When ilmenite O3SnZn(0001) surface (9.4 Å thick film) is calculated with PBEsol+D3(BJ), the electron affinity is 4.62 eV.
When MgO2Zn (C2/m) is calculated with PBEsol, the cell volume per atom is 9.5 Å3/atom.
We ran r2SCAN on beta-BiKS2(10-10) surface (10.8 Å thick film) and found that its calculated band gap is 0.00 eV. In experiments on BiKS2 (R-3m), the optical gap is 1.55 eV (at room temperature, by diffuse reflectance, on a powder).
When a neutral sulfur interstitial in Pt2SSe3 (P-3m1) (supercell size: 36 atoms) is calculated with PBE+D3(BJ), the largest displacement of a host atom is 1.172 Å.
We ran LDA on the (11-20) surface of RbAsF6 (R-3) (11.4 Å film) and found that its calculated direct gap Eg,dir is 5.259 eV.
When δ-NTi(001) surface (6.4 Å thick film) is calculated with PBEsol (remark: doubtful: it includes the strain energy of another functional's geometry), the E_surf is 1.51 J m-2.
We ran LAK on Mg2N4SiSn (Pc) and found that its electron effective mass m* is 0.30 m0.
When O2Zr(100) surface (P42/nmc) (7.2 Å thick film) is calculated with HSE03 (remark: doubtful: the cells may differ in a second way, such as a distortion that only some of them made, so their differences needn't come from the stated change), the ionization potential (IP) is 6.90 eV.